NbTi<sub>4</sub>N<sub>5</sub> (R-3m) by GFN1-xTB (tight binding) => volume 8.6 Å³ per atom
Cs4ClBr3 (Cmmm) by PBE+D4 => calculated band gap 4.31 eV
BiSe<sub>2</sub> (P6<sub>3</sub>/mmc) by PBE+D3(BJ) => energy of formation -0.06 eV per atom
BaInBO<sub>3</sub>F<sub>2</sub> (P-62c) by DFT (r2SCAN) (remark: without LO-TO splitting) => top optical phonon 1280 cm⁻¹
Ni<sub>6</sub>SbSe<sub>2</sub> (I4mm), lattice fixed to that of Ni<sub>6</sub>SbTe<sub>2</sub> by DFT (LDA) => density of states within about 0.2 eV of the Fermi level 0.873 states/eV per atom
ZrPbS (P4/nmm), -4.5% isotropic strain within the (001) plane by DFT (PBEsol) => volume 20.0 Å³ per atom
TiS (F-43m) by PW91 => net moment 0.44 μB per atom
Fe<sub>3</sub>C (Pnma) by DFT (LDA) (remark: doubtful) => density of states within about 0.4 eV of the Fermi level 1.156 states/eV per atom, largest spin moment on one atom 1.445 μB
MnZnSe<sub>2</sub> (P3m1), -2.4% isotropic strain within the (11-20) plane by BLYP => largest spin moment on one atom 4.285 μB, energy relative to the unstrained cell 7.669 meV/atom, mean in-plane stress, positive in tension -1.873 GPa
Mo (Im-3m) by DFT (PBEsol) => volume 15.3 Å³ per atom [observed: volume = 15.57 Å³/atom (diffraction)]
GaAlP2 (P-4m2) by MACE-MPA-0 (machine-learned potential) => volume 20.8 Å³ per atom
ordered TiSnS<sub>3.5</sub>Se<sub>0.5</sub> (P3m1), ε_[1-100] = -1.2%, uniaxial by PBE+D3(BJ) => mean transverse strain 0.267 %
TiCoNiSi6 (Imm2) by DFT (r2SCAN) (remark: doubtful: it includes the strain energy of another functional's geometry) => energy of formation -0.31 eV per atom
Co (Fm-3m) by PW91 => volume 11.0 Å³ per atom [observed: volume = 11.13 Å³/atom (diffraction)]
GeSi5 (P3m1) by DFT (r2SCAN) => volume 20.5 Å³ per atom
W2Se3Te, sheet by RPBE (remark: doubtful) => ionization potential 4.61 eV
CoCuAl<sub>2</sub> (P4/mmm), ε_[001] = +1.5%, uniaxial by DFT (PBE) => density of states within about 0.2 eV of the Fermi level 0.379 states/eV per atom, mean Fermi velocity 5.540 10⁵ m/s, spin polarisation near the Fermi level 3.58 %, largest spin moment on one atom 0.489 μB, energy relative to the unstrained cell 0.618 meV/atom, uniaxial stress, positive in tension 0.981 GPa
Mo<sub>2</sub>CrN<sub>3</sub> (Cmc2<sub>1</sub>), +1.2% isotropic strain within the (001) plane by DFT (PBEsol) => density of states within about 0.4 eV of the Fermi level 0.636 states/eV per atom, energy relative to the unstrained cell 5.096 meV/atom, mean in-plane stress, positive in tension 7.113 GPa
RuAl (R-3m) by DFT (LDA) => density of states within about 0.2 eV of the Fermi level 0.708 states/eV per atom, mean Fermi velocity 4.380 10⁵ m/s, energy relative to the P213 structure 114.2 meV/atom
K<sub>2</sub>MgH<sub>4</sub> (I4/mmm), +3.6% isotropic strain within the (001) plane by DFT (r2SCAN) => energy relative to the unstrained cell 6.684 meV/atom, mean in-plane stress, positive in tension 1.776 GPa
B1 ZrC by DFT (PBEsol) => volume 12.7 Å³ per atom [observed: volume = 12.98 Å³/atom (298 K, diffraction)]
NiSi2 (Fm-3m), -1% uniaxial strain along [001] by DFT (PBEsol) => lowest optical phonon at the zone centre (negative if imaginary) 310.2 cm⁻¹
NaSb (P4/mmm), +2% isotropic strain within the (001) plane by DFT (PBE) => density of states within about 0.2 eV of the Fermi level 0.340 states/eV per atom, mean Fermi velocity 11.33 10⁵ m/s
B<sub>3</sub>PSb<sub>2</sub> (I-4m2) by DFT (PBE) => volume 16.1 Å³ per atom
CdZn5O6 (Cm), +1.2% biaxial strain in the (100) plane by DFT (LDA) => lattice constant a 16.77 Å, lattice constant b 3.263 Å, lattice constant c 5.693 Å, density 6.066 g/cm³, mean distance to the nearest neighbour 1.966 Å, shortest distance from O to its first shell of neighbours 1.921 Å
WSnSi (Cmcm) by MACE-MPA-0 (machine-learned potential) => bulk modulus 168 GPa
InBGe (P63/mmc) by PET-OMAD-S (machine-learned potential) => energy of formation 0.42 eV per atom
arsenopyrite (FeAsS) by rSCAN => mean electron mass 2.85 electron masses
ScCu<sub>2</sub>InO<sub>4</sub> (P2/m), +1% biaxial (001) strain at constant perpendicular cell length by DFT (PBE) => mean distance to the nearest neighbour 1.937 Å, shortest distance from In to its first shell of neighbours 2.211 Å, longest distance from In to its first shell of neighbours 2.246 Å
WMo3O12 (Pm) by rev-vdW-DF2 => volume 12.7 Å³ per atom
GaAl<sub>2</sub>Sb<sub>2</sub>As (P3m1) by DFT (PBEsol) => volume 27.1 Å³ per atom
ordered CuGa<sub>0.5</sub>In<sub>0.5</sub>Se<sub>2</sub> (I-4), +1.2% isotropic strain within the (001) plane by PBE0 (remark: doubtful: it includes the strain energy of another functional's geometry) => energy relative to the unstrained cell -1.122 meV/atom